NbRh2Al [P4/mmm], on the lattice of MoRh2Al; PBEsol; resistivity at 300 K: 9.2 μΩ cm
HfNbCu₂Si₄ [#99], lattice fixed to that of TiNbCu₂Si₄; PBEsol; resistivity at 300 K: 19.0 μΩ cm
Hf₂RuRh [#225]; PBEsol; resistivity at 300 K: 20.5 μΩ cm
TiP-type ZrAs [P63/mmc], at 5 GPa; PBEsol; resistivity at 300 K: 27.4 μΩ cm [experiment: ZrAs (P63/mmc) at ambient pressure: resistivity 393 μΩ cm (powder, 300 K, four-lead)]
TaNb2Ti2N5 [P3m1]; PBEsol; resistivity at 300 K: 34.9 μΩ cm
Ta₂NbTiN₄ [#25], lattice fixed to that of Ta₂NbVN₄; PBEsol; resistivity at 300 K: 22.8 μΩ cm
Mg₂TaIn [#123]; r2SCAN; resistivity at 300 K: 11.7 μΩ cm
Nb₅Mo₃ [#25]; r2SCAN; resistivity at 300 K: 7.8 μΩ cm
WRu2Ag [Ama2], on the lattice of WRu2Ir; PBEsol; resistivity at 300 K: 37.2 μΩ cm
TiAuZn₂ [#123]; r2SCAN; resistivity at 300 K: 27.7 μΩ cm
Au₅Cu [#189], lattice fixed to that of Au₅Ag; r2SCAN; resistivity at 300 K: 6.5 μΩ cm
ZrTi₂MoGe₂ [#99]; PBEsol; resistivity at 300 K: 27.1 μΩ cm
Y2HfAs3 [P-3m1]; r2SCAN; resistivity at 300 K: 26.2 μΩ cm
Ta₄NbMoC₃ [#156]; r2SCAN; resistivity at 300 K: 17.7 μΩ cm
NiAu₇ [#225]; PBEsol; resistivity at 300 K: 4.5 μΩ cm
TaTiGe [#189]; r2SCAN (remark: doubtful); resistivity at 300 K: 132.5 μΩ cm